Computed values

- CrCu5As (chromium copper arsenide) [P4/mmm, tetragonal]: PET-OMat-S (machine-learned potential) (remark: not the ground state; doubtful: it relaxed to a cell whose proportions differ from the given one's by over 8%) lowest optical phonon at the zone centre (negative if imaginary) 97.91 cm⁻¹
- Ta2Ni2Au intermetallic [P4/mbm, tetragonal]: EAM (force field) lowest optical phonon at the zone centre (negative if imaginary) 53.51 cm⁻¹
- fcc Ar: rVV10 mean electron effective mass 0.54 m_e; vs experiment: electron mass 0.5 m_e (solid, from Wannier series of Xe impurity, impurity exciton spectra)
- HfAu2 [I4/mmm], at 6 GPa: WC volume 17.6 Å³/atom
- GeSn2Zn3O6 [P4mm, tetragonal], under 3 GPa: rev-vdW-DF2 (remark: doubtful) hole mass (harmonic mean over directions) 0.979 m_e
- Pb5SnSe6 [P-3m1]: DFT (PBEsol) computed band gap 0.00 eV
- C8H24Cl2AuN4O8 [P-1, triclinic]: r2SCAN+D3(BJ) density 2.255 g/cm³, mean distance to the nearest neighbour 1.195 Å, lattice constant a 7.734 Å, lattice constant b 7.983 Å, lattice constant c 8.333 Å, mean distance from the Au site to its 4 nearest neighbours 2.226 Å
- Cd2ZnS2Se [P3m1, trigonal], under 3 GPa: Stillinger-Weber (force field) (remark: without LO-TO splitting) highest zone-center phonon frequency 439 cm-1
- Zr3Bi2Sb (zirconium bismuth antimonide) [Cmcm, orthorhombic]: DFT (PBEsol) elastic Debye temperature 290.2 K
- Mo2Cu3Ni3 [P-6m2], +2.4% shear strain between [0001] and [11-20]: r2SCAN meta-GGA density of states within about 0.2 eV of the Fermi level 1.243 states/eV per atom, energy relative to the unstrained cell 1.580 meV/atom, shear stress 1.714 GPa
- Na6PO5Br [F-43m, cubic]: SG4 (remark: without LO-TO splitting) highest zone-center phonon frequency 971 cm-1
- ordered Nb2WSi1.5Ge0.5 [Imma, orthorhombic]: PET-MAD-S 1.6 (machine-learned potential) volume 15.4 Å³/atom
- Cu2B2SSe3 [P1], C2 order with 50% unlike pairs: M06-SX computed band gap 2.57 eV
- Cu2HgTiSeTe3 [Cm, monoclinic]: r2SCAN meta-GGA density 6.321 g/cm³, mean distance to the nearest neighbour 2.525 Å, lattice constant a 8.569 Å, lattice constant b 8.549 Å, lattice constant c 7.365 Å, β of the conventional cell 125.4 °
- MnCo2Mg3 intermetallic [P4/mmm, tetragonal]: DFT (PBEsol) volume 14.2 Å³/atom
- CuAlS2 (copper aluminum sulfide) [P4_2/m, tetragonal]: WC (remark: doubtful: it relaxed to a cell whose proportions differ from the given one's by over 8%) mean electron effective mass 0.60 m_e; vs experiment: CuAlS2 (I-42d): electron mass 0.12 m_e (single crystal, exciton reflectivity analysis)
- B7NP6 [R3m, rhombohedral]: MACE-MPA-0 (machine-learned potential) (remark: without LO-TO splitting) highest zone-center phonon frequency 815 cm-1
- Ba2PtCuSb2 (barium platinum copper antimonide) [P-6m2, hexagonal]: HSE06 hybrid DFT formation energy -0.99 eV/atom
- Sr2MnWO6 (strontium manganese tungsten oxide) [P2_1/c, monoclinic], +2.4% biaxial (100) strain at constant perpendicular cell length: HSE06 hybrid DFT (remark: not the ground state) largest spin moment on one atom 4.463 μB, energy relative to the unstrained cell 13.81 meV/atom, mean in-plane stress, positive in tension 6.750 GPa; vs experiment: unstrained Sr2MnWO6 (P21/c): ordered moment 4.54 μB (for Mn, 2.4 K, neutron powder diffraction)
- PdNi5 intermetallic [C2/m, monoclinic]: r2SCAN meta-GGA net magnetic moment 0.67 μB/atom
- GeSi5 [P3m1, trigonal], uniaxial strain ∥ [11-20]: -2.4%: B3LYP computed band gap 1.33 eV
- Al4As3Sb [R3m], -2% uniaxial strain along [0001]: HSE06 hybrid DFT mean electron effective mass 0.32 m_e
- Fe4Pt5Ni [P4/mmm], at 3 GPa: r2SCAN meta-GGA volume 13.6 Å³/atom
- UFeS3 [Cmcm]: HSE06 hybrid DFT (remark: doubtful: it relaxed to a cell whose proportions differ from the given one's by over 8%) formation energy -1.53 eV/atom